rhombohedral MgHf2Pt4Zn intermetallic (space group #166), uniaxial strain ∥ [0001]: +1.2%; vdW-DF-cx; density of states within about 0.2 eV of the Fermi level: 0.496 states/eV per atom
tetragonal zinc manganese antimonide (Zn5Mn2Sb) (space group #107); r²SCAN+rVV10 (remark: not the ground state); calculated band gap: 0.0 eV
tetragonal Sr4Li3AgTe4F4 (space group #121), uniaxial strain ∥ [110]: -3%; HSE06; calculated smallest direct gap: 3.156 eV
monoclinic titanium manganese oxide (TiMnO4) (space group #14), (001) biaxial strain, ε∥ = +2%, ε⊥ = 0; SevenNet-0 (machine-learned potential); energy relative to the unstrained cell: 9.071 meV/atom; mean in-plane stress, positive in tension: 6.629 GPa
monoclinic sodium manganese bismuth oxide (Na3Mn2BiO6) (space group #5), ε_biax = +0.75% in the (001) plane; DD-r²SCANH; magnetic moment: 0.0 μB per atom
W2B3 (space group Cmcm); MACE-MPA-0 (machine-learned potential); shear modulus (Hill average): 170.1 GPa; Young's modulus (Hill average): 439.3 GPa; Poisson's ratio (Hill average): 0.291; longitudinal speed of sound in a polycrystal: 6.385 km/s; transverse speed of sound in a polycrystal: 3.467 km/s; elastic Debye temperature: 545.9 K
rhombohedral lithium samarium sulfide (LiSmS2) (space group #166); MACE-MPA-0 (machine-learned potential); elastic constant C44: 16.65 GPa; Poisson's ratio (Hill average): 0.270; longitudinal speed of sound in a polycrystal: 4.218 km/s; transverse speed of sound in a polycrystal: 2.369 km/s; elastic Debye temperature: 282.1 K
rhombohedral platinum nickel selenide (Pt3NiSe8) (space group #166); OFR2 (remark: doubtful: it includes the strain energy of another functional's geometry); formation energy: -0.4 eV per atom
Mg2CdZnTe4 (space group Cm); rVV10; hole mass (harmonic mean over directions): 0.236 m_e
rhombohedral KCdN3O6 (space group #146); BEEF-vdW; calculated smallest direct gap: 2.423 eV
tetragonal RuAuCd2In2 intermetallic (space group #123); GGA-PBEsol (remark: without LO-TO splitting); highest zone-center phonon: 201 cm⁻¹
tetragonal gallium hydride (Ga5H9) (space group #107); r²SCAN+D3(BJ); median energy of the optical transitions: 5.682 eV
orthorhombic dichromium boride; HSE06; volume: 9 Å³ per atom; vs experiment: Cr2B (I4/mcm): volume = 9.67 Å³/atom (diffraction)
α-GeSe (space group Pnma), +3% biaxial strain in the (001) plane; r²SCAN+rVV10; lattice constant a: 11.34 Å; lattice constant b: 3.920 Å; lattice constant c: 4.370 Å; density: 5.185 g/cm³; mean distance to the nearest neighbour: 2.549 Å; shortest distance from Se to its first shell of neighbours: 2.549 Å; vs experiment: GeSe (Pnma): a = 10.842, b = 3.839, c = 4.395 Å (295 K, powder XRD, on the paper's own axes); unstrained GeSe (orthorhombic, Pnma): density = 5.6 g/cm³ (298 K)
orthorhombic hafnium tin manganese nitride (HfSnMnN) (space group #63); r²SCAN+rVV10; density: 8.738 g/cm³; mean distance to the nearest neighbour: 2.109 Å; lattice constant a: 3.091 Å; lattice constant b: 25.45 Å; lattice constant c: 3.539 Å; mean distance from the Mn site to its 2 nearest neighbours: 2.038 Å
Pb4SSeTe2 (space group Pmmm); PET-OMAD-S (machine-learned potential); volume: 31 Å³ per atom
WNb6 (space group C2/m); PET-OMAD-S (machine-learned potential) (remark: without LO-TO splitting); highest zone-center phonon: 193 cm⁻¹
monoclinic ordered RhI2.5Br0.5 (space group #8); optPBE-vdW; volume: 33 Å³ per atom
orthorhombic YGa intermetallic (space group #63), uniaxial strain ∥ [100]: +2%; rev-vdW-DF2; calculated band gap: 0.0 eV
rhombohedral titanium nickel oxide (TiNiO3) (space group #161); r²SCAN (remark: not the ground state); volume: 10 Å³ per atom; vs experiment: TiNiO3 (R-3): volume = 10.08 Å³/atom (diffraction)
monoclinic Ir4Zn3In3 intermetallic (space group #10), in the Ir4In3Pb3 lattice; SCAN; calculated band gap: 0.0 eV
La4PdAg3 (space group Pmm2), -0.75% biaxial strain in the (001) plane; HISS+SOC; volume: 29 Å³ per atom
trigonal lithium aluminum lead oxide (LiAlPb2O6) (space group #162); r²SCAN; calculated band gap: 0.3 eV
orthorhombic W4Cr3ReSn4 intermetallic (space group #38); HSE06; volume: 17 Å³ per atom